Calculated properties

* InAl<sub>2</sub>BN<sub>4</sub> in P-42m, No. 111, 5 GPa: DFT-r2SCAN cell length a 4.350 Å, lattice parameter c 4.239 Å, mass per unit volume 4.878 g cm⁻³, mean distance to the closest neighbouring atom 1.764 Å, shortest center-to-vertex distance in the Al coordination polyhedron 1.898 Å, d<sub>max</sub> from Al to its first coordination shell 1.898 Å
* PbTiO3 in P21/m, +3% biaxial strain in the (100) plane: DFT-r2SCAN cell length a 6.109 Å, lattice constant b 3.955 Å, lattice parameter c 6.878 Å, mass per unit volume 6.368 g cm⁻³, mean distance to the closest neighbouring atom 1.915 Å, shortest center-to-vertex distance in the O coordination polyhedron 1.760 Å [observed: unstrained PbTiO3 (perovskite, P4mm): density = 8.014 g/cm³ (from unit-cell volume)]
* Hf<sub>5</sub>Hg in P4/mmm, No. 123: DFT-r2SCAN cell length a 3.170 Å, lattice parameter c 13.10 Å, mass per unit volume 13.79 g cm⁻³, mean distance to the closest neighbouring atom 3.113 Å
* MnFeAl<sub>4</sub> in P4/mmm, No. 123: DFT-PBEsol cell length a 2.990 Å, lattice parameter c 8.542 Å, mass per unit volume 4.755 g cm⁻³, mean distance to the closest neighbouring atom 2.486 Å, avg. distance from Fe to its 8 NNs 2.476 Å
* SrCa2As2 in P-3m1, +2.4% biaxial strain in the (0001) plane: DFT-r2SCAN cell length a 4.926 Å, lattice parameter c 7.417 Å, mass per unit volume 3.384 g cm⁻³, mean distance to the closest neighbouring atom 3.034 Å, shortest center-to-vertex distance in the Ca coordination polyhedron 2.951 Å, d<sub>max</sub> from Ca to its first coordination shell 3.032 Å
* GaAl<sub>4</sub>N<sub>2</sub>P<sub>3</sub> in I-4m2, No. 119, +0.8% biaxial strain parallel to (001): DFT-r2SCAN cell length a 3.608 Å, lattice parameter c 24.36 Å, mass per unit volume 3.127 g cm⁻³, mean distance to the closest neighbouring atom 2.127 Å, shortest center-to-vertex distance in the Ga coordination polyhedron 2.298 Å, d<sub>max</sub> from Ga to its first coordination shell 2.298 Å
* cristobalite-type AlPO<sub>4</sub> in I-4, No. 82, -1% biaxial strain parallel to (001): DFT-HSE06 cell length a 5.037 Å, lattice parameter c 7.440 Å, mass per unit volume 2.146 g cm⁻³, mean distance to the closest neighbouring atom 1.555 Å, shortest center-to-vertex distance in the P coordination polyhedron 1.519 Å, d<sub>max</sub> from P to its first coordination shell 1.519 Å [observed: unstrained AlPO4 (phase not stated): density = 2566 kg/m³, or 2.566 g/cm³ (298 K)]
* MgTl2Cl4 in C2/m: DFT-r2SCAN cell length a 12.75 Å, lattice constant b 3.831 Å, lattice parameter c 8.332 Å, mass per unit volume 5.101 g cm⁻³, mean distance to the closest neighbouring atom 2.691 Å, ∠(a, c) of the conventional cell 113.1 deg
* Cs2AgBiBr6 in Fm-3m, at 2 GPa: DFT-r2SCAN cell length a 11.09 Å, mass per unit volume 5.169 g cm⁻³, mean distance to the closest neighbouring atom 2.978 Å, shortest center-to-vertex distance in the Ag coordination polyhedron 2.732 Å, d<sub>max</sub> from Ag to its first coordination shell 2.732 Å, volume change -6.408 % [observed: Cs2AgBiBr6 (Fm-3m) at ambient pressure: a = 11.271 Å]
* La<sub>4</sub>Ag<sub>3</sub>Zn in P4/mmm, No. 123, 2 GPa: DFT-r2SCAN cell length a 3.768 Å, lattice parameter c 14.92 Å, mass per unit volume 7.404 g cm⁻³, mean distance to the closest neighbouring atom 3.239 Å, shortest center-to-vertex distance in the La coordination polyhedron 3.200 Å, d<sub>max</sub> from La to its first coordination shell 3.797 Å
* Ba2As in I4/mmm: DFT-r2SCAN cell length a 5.043 Å, lattice parameter c 17.99 Å, mass per unit volume 5.076 g cm⁻³, mean distance to the closest neighbouring atom 3.361 Å, avg. distance from As to its 9 NNs 3.547 Å [observed: a = 5.13, c = 17.36 Å (diffraction)]
* Na<sub>2</sub>LiAg<sub>3</sub>C<sub>6</sub> in R32, No. 155, +0.75% [11-20] uniaxial strain: DFT-r2SCAN cell length a 7.172 Å, lattice parameter c 15.87 Å, mass per unit volume 3.141 g cm⁻³, mean distance to the closest neighbouring atom 1.749 Å, shortest center-to-vertex distance in the Na coordination polyhedron 2.577 Å, d<sub>max</sub> from Na to its first coordination shell 2.590 Å
* SrLaRh<sub>2</sub>N<sub>2</sub> in P-4m2, No. 115: DFT-r2SCAN cell length a 3.796 Å, lattice parameter c 7.613 Å, mass per unit volume 6.968 g cm⁻³, mean distance to the closest neighbouring atom 2.162 Å
* In<sub>2</sub>O<sub>3</sub> in R-3, No. 148: DFT-r2SCAN cell length a 5.551 Å, lattice parameter c 15.13 Å, mass per unit volume 6.851 g cm⁻³, mean distance to the closest neighbouring atom 2.121 Å [observed: In2O3 (bcc, Ia-3): density = 7.18 g/cm³]
* LaCu<sub>2</sub>Zn<sub>2</sub> in I4/mmm, No. 139, +1% biaxial strain parallel to (110): DFT-r2SCAN cell length a 4.104 Å, lattice parameter c 10.78 Å, mass per unit volume 7.260 g cm⁻³, mean distance to the closest neighbouring atom 2.626 Å, shortest center-to-vertex distance in the Zn coordination polyhedron 2.512 Å, d<sub>max</sub> from Zn to its first coordination shell 2.512 Å
* matlockite-type SrFBr: DFT-r2SCAN cell length a 4.225 Å, lattice parameter c 7.383 Å, mass per unit volume 4.699 g cm⁻³, mean distance to the closest neighbouring atom 2.753 Å [observed: a = 4.218, c = 7.337 Å (PbFCl type)]
* CaMgZnAl in F-43m, at 4.5 GPa: DFT-r2SCAN cell length a 6.772 Å, mass per unit volume 3.352 g cm⁻³, mean distance to the closest neighbouring atom 2.932 Å, shortest center-to-vertex distance in the Zn coordination polyhedron 2.932 Å, d<sub>max</sub> from Zn to its first coordination shell 2.932 Å, volume change -7.926 %
* InBiTa<sub>2</sub>O<sub>8</sub> in P-1, No. 2, -1.6% biaxial strain parallel to (001): DFT-HSE06 cell length a 5.275 Å, lattice constant b 7.482 Å, lattice parameter c 7.731 Å, mass per unit volume 8.996 g cm⁻³, mean distance to the closest neighbouring atom 1.967 Å, shortest center-to-vertex distance in the Bi coordination polyhedron 2.196 Å
* Al<sub>2</sub>S<sub>3</sub> in C2/m, No. 12, -3% biaxial strain parallel to (001): r2SCAN+D3(BJ) cell length a 12.94 Å, lattice constant b 3.568 Å, lattice parameter c 9.317 Å, mass per unit volume 2.340 g cm⁻³, mean distance to the closest neighbouring atom 2.195 Å, shortest center-to-vertex distance in the S coordination polyhedron 2.156 Å [observed: unstrained Al2S3 (wurtzite): density = 2550 kg/m³, or 2.55 g/cm³]
* wolframite-type InVO4 in P2/c, +1.5% biaxial strain in the (100) plane: DFT-r2SCAN cell length a 4.670 Å, lattice constant b 5.716 Å, lattice parameter c 5.016 Å, mass per unit volume 5.702 g cm⁻³, mean distance to the closest neighbouring atom 1.836 Å, shortest center-to-vertex distance in the In coordination polyhedron 2.086 Å [observed: unstrained InVO4 (phase not stated): density = 4.61 g/cm³ (crystalline phase)]
* HfPt<sub>2</sub>S<sub>2</sub>Se<sub>4</sub> in C2/m, No. 12: r2SCAN+D3(BJ) cell length a 13.57 Å, lattice constant b 3.678 Å, lattice parameter c 8.209 Å, mass per unit volume 7.960 g cm⁻³, mean distance to the closest neighbouring atom 2.483 Å, ∠(a, c) of the conventional cell 105.0 deg
* RbYIn<sub>2</sub>F<sub>6</sub> in R3, No. 146: DFT-PBEsol cell length a 6.702 Å, lattice parameter c 16.33 Å, mass per unit volume 4.062 g cm⁻³, mean distance to the closest neighbouring atom 2.289 Å, shortest center-to-vertex distance in the F coordination polyhedron 2.152 Å, d<sub>max</sub> from F to its first coordination shell 2.411 Å
* AuAsTe4 in C2/m: DFT-PBEsol cell length a 12.60 Å, lattice constant b 4.205 Å, lattice parameter c 7.101 Å, mass per unit volume 8.305 g cm⁻³, mean distance to the closest neighbouring atom 2.832 Å, ∠(a, c) of the conventional cell 123.7 deg
* YCoBN in P4/nmm: DFT-r2SCAN cell length a 3.464 Å, lattice parameter c 7.460 Å, mass per unit volume 6.404 g cm⁻³, mean distance to the closest neighbouring atom 1.864 Å